With r2SCAN+rVV10, we obtain for Eu2GeSe4 (space group P2_1/m) a V/N of 26.9 Å^3/atom. Experimentally, Eu2GeSe4 (P21) has a volume of 28.02 Å³/atom (diffraction). With r2SCAN+U+rVV10, we obtain for Na3Tl3VCl8 (space group R-3m) a V/N of 27.1 Å^3/atom. Calculations on Nb2NiSe4S2 (space group C2/m) with r2SCAN+rVV10 yield a V/N of 20.6 Å^3/atom. With r²SCAN, we obtain for sodium hydrogen difluoride (space group Pnnm) a V/N of 10.9 Å^3/atom. When NaHF2 (R-3m) is measured, the volume is 11.98 Å³/atom (diffraction). With r²SCAN, we obtain for CaYCu2Si2 (space group P-3m1) a V/N of 19.4 Å^3/atom. Calculations on ZnGa14Sn (space group P4/mmm) with r²SCAN yield a V/N of 18.4 Å^3/atom. With r2SCAN+rVV10, we obtain for Tl2AgUS4 (space group P2/m) a V/N of 24.3 Å^3/atom. Calculations on C16H20CuN14 (space group P-1) with r2SCAN+rVV10 yield a V/N of 8.7 Å^3/atom.